First-principles data

PBE run on ScInAlGaO6 (R3), 1/1 SL finished: mass density = 5.420 g/cc, average nearest-neighbor distance = 1.965 Å, cell length a = 5.217 Å, lattice parameter c = 13.75 Å, average distance between In and its 6 nearest neighbours = 2.209 Å, average distance between Sc and its 6 nearest neighbours = 2.135 Å
PBE run on ZrMoN2 (P-6m2) finished: mass density = 6.912 g/cc, average nearest-neighbor distance = 2.110 Å, cell length a = 3.655 Å, lattice parameter c = 4.468 Å, average distance between Mo and its 5 nearest neighbours = 2.160 Å
LDA run on SiGeN2O (Cm), 2/2 SL finished: mass density = 3.820 g/cc, average nearest-neighbor distance = 1.719 Å, cell length a = 5.594 Å, unit-cell parameter b = 9.053 Å, lattice parameter c = 9.938 Å, β (conventional cell) = 90.09 deg
PBE run on Ru2IrNi (I4/mmm) finished: mass density = 14.13 g/cc, average nearest-neighbor distance = 2.625 Å, cell length a = 3.712 Å, lattice parameter c = 7.727 Å, average distance between Ni and its 12 nearest neighbours = 2.661 Å
PBE run on AlInGa2Sb4 (P3m1), 1/1 SL finished: mass density = 5.035 g/cc, average nearest-neighbor distance = 2.719 Å, cell length a = 4.461 Å, lattice parameter c = 14.70 Å, average distance between In and its 4 nearest neighbours = 2.816 Å, average distance between Al and its 4 nearest neighbours = 2.718 Å
PBEsol run on alpha-ZrSi (Pnma) finished: mass density = 5.723 g/cc, average nearest-neighbor distance = 2.589 Å, cell length a = 6.949 Å, unit-cell parameter b = 3.774 Å, lattice parameter c = 5.279 Å, average distance between Zr and its 7 nearest neighbours = 2.769 Å [lab value: density = 5.66 g/cm³ (FeB type), a = 6.968, b = 3.778, c = 5.291 Å (diffraction, on the paper's own axes)]
PBEsol run on ordered TiSe0.5S0.5 (Pmc21), 1/1 SL finished: mass density = 5.443 g/cc, average nearest-neighbor distance = 2.445 Å, cell length a = 3.336 Å, unit-cell parameter b = 6.019 Å, lattice parameter c = 6.283 Å, average distance between Se and its 6 nearest neighbours = 2.545 Å
PBEsol run on BaSrAl8 (P4/nmm), 2 + 2 superlattice finished: mass density = 3.267 g/cc, average nearest-neighbor distance = 2.812 Å, cell length a = 4.465 Å, lattice parameter c = 22.48 Å, average distance between Ba and its 16 nearest neighbours = 3.519 Å, average distance between Sr and its 16 nearest neighbours = 3.491 Å
PBE run on CoNiP2 (P-3m1) finished: mass density = 6.070 g/cc, average nearest-neighbor distance = 2.300 Å, cell length a = 3.411 Å, lattice parameter c = 4.874 Å, average distance between P and its 6 nearest neighbours = 2.317 Å
PBEsol run on chalcopyrite ZnGeAs2 (I-42d) finished: mass density = 5.337 g/cc, average nearest-neighbor distance = 2.439 Å, cell length a = 5.658 Å, lattice parameter c = 11.19 Å, average distance between As and its 4 nearest neighbours = 2.441 Å [lab value: density = 5.26 g/cm³ (298 K, pycnometry), a = 5.672, c = 11.153 Å (chalcopyrite, 298 K)]
r2SCAN run on CsSnIClBr (Pmm2), 2 + 2 superlattice finished: mass density = 3.917 g/cc, average nearest-neighbor distance = 3.080 Å, cell length a = 5.827 Å, unit-cell parameter b = 5.982 Å, lattice parameter c = 12.01 Å, average distance between I and its 2 nearest neighbours = 3.106 Å
r2SCAN run on NaLiBi2Te4 (Pmma), 2/2 SL (remark: doubtful: differences from other cells or methods may come from unequal k-meshes, smearings or other settings) finished: mass density = 6.318 g/cc, average nearest-neighbor distance = 3.110 Å, cell length a = 6.273 Å, unit-cell parameter b = 6.269 Å, lattice parameter c = 12.81 Å, average distance between Na and its 6 nearest neighbours = 3.194 Å
PBEsol run on Hf2ZrCBN (Pc), 2/2 SL finished: mass density = 10.71 g/cc, average nearest-neighbor distance = 2.280 Å, cell length a = 8.022 Å, unit-cell parameter b = 6.602 Å, lattice parameter c = 5.682 Å, β (conventional cell) = 90.21 deg
PBEsol run on Mn3Fe3SnGe (P3m1), 2 + 2 superlattice finished: mass density = 8.824 g/cc, average nearest-neighbor distance = 2.470 Å, cell length a = 5.241 Å, lattice parameter c = 8.287 Å, average distance between Ge and its 12 nearest neighbours = 2.600 Å, average distance between Sn and its 12 nearest neighbours = 2.649 Å
PBE run on Ba2Cd2BiAsF2 (P21/m), 2/2 SL finished: mass density = 6.604 g/cc, average nearest-neighbor distance = 2.759 Å, cell length a = 9.187 Å, unit-cell parameter b = 4.578 Å, lattice parameter c = 9.820 Å, β (conventional cell) = 90.01 deg
PBE run on VTiC2 (R-3m) finished: mass density = 5.356 g/cc, average nearest-neighbor distance = 2.107 Å, cell length a = 2.994 Å, lattice parameter c = 14.71 Å, average distance between Ti and its 6 nearest neighbours = 2.146 Å
PBE+D3(BJ) run on Sn2Ge2S4Se3Te (P3m1), 2 + 2 superlattice finished: mass density = 5.347 g/cc, average nearest-neighbor distance = 2.596 Å, cell length a = 3.641 Å, lattice parameter c = 23.68 Å, average distance between Sn and its 6 nearest neighbours = 2.691 Å, average distance between Ge and its 6 nearest neighbours = 2.538 Å
r2SCAN run on Co2Pd2BiSbAs2 (Pmm2), 1/1 SL finished: mass density = 9.623 g/cc, average nearest-neighbor distance = 2.523 Å, cell length a = 3.802 Å, unit-cell parameter b = 5.472 Å, lattice parameter c = 6.729 Å, average distance between Sb and its 6 nearest neighbours = 2.631 Å
PBE run on Nb4AlGaC2 (P-6m2), 3/3 SL finished: mass density = 7.013 g/cc, average nearest-neighbor distance = 2.351 Å, cell length a = 3.126 Å, lattice parameter c = 41.33 Å, average distance between Ga and its 12 nearest neighbours = 2.983 Å, average distance between Al and its 12 nearest neighbours = 3.001 Å
PBEsol run on Mn6InGaC2 (Fm-3m), 1/1 SL finished: mass density = 8.064 g/cc, average nearest-neighbor distance = 2.064 Å, cell length a = 7.625 Å, average distance between In and its 12 nearest neighbours = 2.696 Å, average distance between Ga and its 12 nearest neighbours = 2.696 Å
PBE run on Sb3AlP4 (Pmm2) finished: mass density = 4.727 g/cc, average nearest-neighbor distance = 2.540 Å, cell length a = 3.922 Å, unit-cell parameter b = 10.88 Å, lattice parameter c = 4.249 Å, average distance between P and its 3 nearest neighbours = 2.590 Å
PBE run on Ru2NiPtGeSi3 (Pm), 1 + 1 superlattice finished: mass density = 9.036 g/cc, average nearest-neighbor distance = 2.419 Å, cell length a = 5.671 Å, unit-cell parameter b = 3.143 Å, lattice parameter c = 6.319 Å, β (conventional cell) = 90.77 deg
r2SCAN run on NbW3 (R-3m) finished: mass density = 16.36 g/cc, average nearest-neighbor distance = 2.764 Å, cell length a = 9.054 Å, lattice parameter c = 2.764 Å, average distance between W and its 8 nearest neighbours = 2.770 Å
PBE run on In2Al2P2BiSb (Pm), 1/1 SL finished: mass density = 4.910 g/cc, average nearest-neighbor distance = 2.599 Å, cell length a = 7.224 Å, unit-cell parameter b = 4.267 Å, lattice parameter c = 7.421 Å, β (conventional cell) = 90.03 deg